Computed values

[DFT (r2SCAN)] TaVMoCu in F-43m: density ρ = 10.90 g/cc, nearest-neighbor distance averaged over all atoms = 2.685 Å, lattice constant a = 6.201 Å, average nearest-neighbor distance at the 8-coordinate Cu site = 2.685 Å
[DFT (PBEsol)] cubic LiYPdSn in F-43m: elastic stiffness c44 = 69.19 GPa, ν_H = 0.261, polycrystalline longitudinal sound velocity = 4.725 km/s, transverse wave speed c_T in a polycrystalline solid = 2.687 km/s, Debye temperature from elastic wave velocities = 336.9 K
[HSE06+D3] orthorhombic SiS2, +3% uniaxial strain along [100], other dimensions held (remark: without LO-TO splitting): highest-frequency Γ mode without LO–TO splitting = 637 1/cm [observed: unstrained SiS2 (bulk chain structure of edge-sharing tetrahedra, Ibam): highest zone-centre phonon 630 cm⁻¹ (Raman)]
[DFT (r2SCAN)] orthorhombic BaSrO4 in Cmmm, -1% biaxial strain in the (100) plane: longest Sr bond length in the first coordination shell = 2.729 Å, ε_⊥ (normal to the (100) plane) = 0.564 %
[r2SCAN+D3(BJ)] MoAu5 in P2/m: net magnetization = 0.5 μB/atom
[DFT (PBEsol)] rhombohedral Li2BaMg2Ge2 in R-3m (remark: doubtful): resistivity ρ at 300 K = 72 μΩ cm
[hybrid DFT (HSE06)] CdZn4S2Te3 in R3m, +1.6% biaxial strain in the (10-10) plane: cell volume per atom = 27 Å3/atom
[PET-OMat-S (machine-learned potential)] monoclinic Cu2ZnSiSe2Te2 in C2: bulk modulus B_0 = 55 GPa
[hybrid DFT (HSE06)] trigonal AgLi2LaP2 in P-3m1, -1.5% uniaxial strain along [0001]: cell volume per atom = 18 Å3/atom
[DFT-LDA] delafossite AgAlO2 in R-3m, at 1.5 GPa: calculated lowest direct band-gap energy E_dir = 2.719 eV
[DFT (r2SCAN)] orthorhombic Hf3Zr2TiAu3Cu3 in Cmm2: formation enthalpy = -0.4 eV atom⁻¹
[PET-OMAD-S (machine-learned potential)] Mg2CdZn2S5 in I-4m2: bulk modulus B_0 = 64 GPa